rutile FeF2 (space group P4_2/mnm), +2% (001) biaxial strain, out-of-plane dimension fixed | PBEsol | net spin moment 0.0 Bohr magnetons per atom; vs observed: FeF2 (amorphous): saturation moment per atom 1.3 μB (film, approximate; saturated at high field, below 21 K, magnetization)
GaInSeTe (space group Cm), -0.75% (100) biaxial strain | PBE+D3(BJ) | distance from selenium to the furthest atom in its first coordination sphere 2.647 Å | εzz (z normal to the (100) plane) 0.566 %
ZrSSe (space group C2/m) | PBE+D3(BJ) | computed energy band gap 0.4 eV; vs observed: ZrSSe (alloy, P-3m1): band gap 1.32 eV (optical absorption)
ThCr2Si2-type ScCo2Si2 | PBE | ρ × λ parallel to the c axis 10.38 10⁻¹⁶ Ω m²
Al4Te2SeS (space group P3m1) | PBE+D3(BJ) | lowest optical phonon frequency at Γ (imaginary shown as negative) 23.11 cm^-1
Ta3AlC2 (space group P63/mmc), +2% uniaxial strain along [1-100], other dimensions held | PET-MAD-S 1.6 (machine-learned potential) | strain energy 4.164 meV/atom | uniaxial stress (tension positive) 5.155 GPa
NbTa3O10 (space group Pmm2), +1.5% [001] uniaxial strain | PBE | mh* (harmonic average over directions) 1.929 m₀ | strain energy 2.337 meV/atom | uniaxial stress (tension positive) 3.969 GPa
SbBP2 (space group P-3m1) | PBE+D3(BJ) | N(E) within ~0.2 eV of EF 0.279 states/eV per atom
WC-type TaN, +1.2% (0001) biaxial strain | MACE-MPA-0 (machine-learned potential) (remark: without LO-TO splitting) | highest optical phonon frequency at Γ 422 cm^-1
WNa2O4 (space group Fd-3m), -4.5% [111] uniaxial strain | r²SCAN | strain energy 6.866 meV/atom | uniaxial stress (tension positive) -3.583 GPa
ZnCdS2 (space group P3m1), -1% (0001) biaxial strain | WC | mean atomic volume 22 Å³/atom
MoC (space group P6_3mc) | PBE | ρ_calc 7.589 g/cm³ | average nearest-neighbor distance ⟨dNN⟩ 2.049 Å | lattice parameter along the a axis 3.544 Å | unit-cell parameter c 17.38 Å | mean Mo-site bond distance (CN = 4) 2.072 Å; vs observed: MoC (hexagonal): density 9.06 g/cm³